Q: What does r2SCAN give for YMgPb (I4/mmm, No. 139)?
A: The current spin polarization P (majority minus minority) is 0.0 %.

Task: estimate the r2SCAN result for Ga7Si2P7 (Pmm2, No. 25).
Answer: ΔH_f -0.44 eV per atom

Task: estimate the PBEsol, Reuss's bound at 300 K result for NbSiSb (P4/nmm, No. 129).
Answer: PBEsol Reuss bulk modulus K_R at 300 K 141 GPa

Q: What does r2SCANh give for KBi3O6 (R3, No. 146)?
A: The cell volume per atom is 16.8 Å³/atom.

Q: What does HSE06 give for KSnF3 (R3c)?
A: The calculated direct band gap is 5.27 eV.

Task: estimate the r2SCAN, for one domain at 0 K result for C2HN3 (Cmc21).
Answer: magnitude of the longitudinal piezoelectric coefficient d_33 along c 0.5 pC/N

Task: estimate the PBEsol, at 300 K with vibrations result for Hg3Tl (Pm-3m, No. 221).
Answer: finite-temperature volume V at 300 K (DFT-PBEsol, vibrations included) 26.18 Å³/atom
As measured, it has a volume of 24.72 Å³/atom (diffraction).

Task: estimate the r2SCAN result for Li2Ca(O2)2 (Pnnm, No. 58) (remark: without LO-TO splitting).
Answer: top zone-centre optical mode 908 cm^-1

Q: What does r2SCAN give for CaSc2S4 (C2/m, No. 12)?
A: The cell volume per atom is 22.8 Å³/atom.
As measured, CaSc2S4 (Pnma) has a volume of 20.63 Å³/atom (diffraction).

Task: estimate the HSE06 result for KHgF3 (R3c, No. 161).
Answer: calculated E_g 2.88 eV

Q: What does r2SCAN give for LiInSe (Aem2, No. 39)?
A: The crystallographic density D_x is 4.58 g/cc, the energy relative to the most stable decomposition products is 140 meV atom⁻¹ and the cohesive energy (E_coh) is 2.97 eV per atom.

Q: What does PBEsol give for ScNb2B6 (P6/mmm)?
A: The ΔH_f is -0.90 eV per atom.

Task: estimate the r2SCAN result for Sr2B2O5 (C2/c, No. 15).
Answer: crystallographic density D_x 4.80 g/cc and cohesive energy (E_coh) 6.17 eV per atom

Q: What does r2SCAN+rVV10 give for GeIBr (F-43m, No. 216)?
A: The electron density-of-states effective mass is 1.98 m₀, the electron effective mass in the lightest direction is 0.49 m₀, the electron effective mass in the heaviest direction is 0.493 m₀, the energy separation to the next conduction band at the CBM is 0.60 eV, the DOS effective mass m_d* for holes is 8.712 m₀ and the hole effective mass in the lightest direction is 2.127 m₀.

Q: What does PBEsol give for Tc6CoGe (P-6m2, No. 187)?
A: The ω_log is 16.8 meV, the London magnetic penetration depth of the defect-free crystal is 66 nm, the ξ_clean is 35 nm, the relative spread of the superconducting gap Δ_k across the Fermi surface is 61 %, the twice the first moment of the Eliashberg function α²F(ω) is 302 meV² and the thermodynamic critical field μ₀H_c(T = 0 K) is 109 mT.

Q: What does PBEsol give for SrPt3In2 (P6mm, No. 183)?
A: The ω_log is 9.2 meV and the twice the first moment of the Eliashberg function α²F(ω) is 31 meV².

Task: estimate the r2SCAN's bands fitted to HSE06's (with spin-orbit coupling) result for Cs2Ni3S4 (Fmmm, No. 69) (temperature: 600, bands: hse06, doping: 21).
Answer: signed HSE06+SOC energy gap of the underlying bands (negative = overlap) 2.41 eV

Q: What does GW (G₀W₀@r2SCAN) give for InSiTe3 (P-31m, No. 162)?
A: The calculated E_g is 1.07 eV.

Task: estimate the HSE06 result for LiYMgAs2 (P3m1, No. 156).
Answer: high-frequency relative permittivity 9.29, minimum optical phonon frequency at q = 0 114 cm^-1 and highest Γ-point phonon frequency including LO–TO splitting 368 cm^-1

Q: What does HSE06 give for Sb4O5Br2 (P21/c, No. 14)?
A: The calculated direct band gap is 3.65 eV.

Q: What does r2SCAN+rVV10 give for Nb2CCl2 (R-3m)?
A: The ΔH_f is -1.25 eV per atom.

Q: What does r2SCAN give for Nb2GeB2 (P63/mmc, No. 194)?
A: The crystallographic density D_x is 7.52 g/cc, the energy relative to the most stable decomposition products is 18 meV atom⁻¹, the cohesive energy (E_coh) is 6.49 eV per atom and the density of states at the Fermi level is 0.33 per eV per atom.

Task: estimate the r2SCAN, for the best-conducting or the mean polarisation result for CaMgSn (Pnma, No. 62).
Answer: photon energy at which the interband ε_2 reaches 1 for the best-conducting or the mean polarization 0.88 eV

Task: estimate the r2SCAN+D3 result for (HF)3(NF3) (P1).
Answer: crystallographic density D_x 1.86 g/cc and energy relative to the most stable decomposition products 16 meV atom⁻¹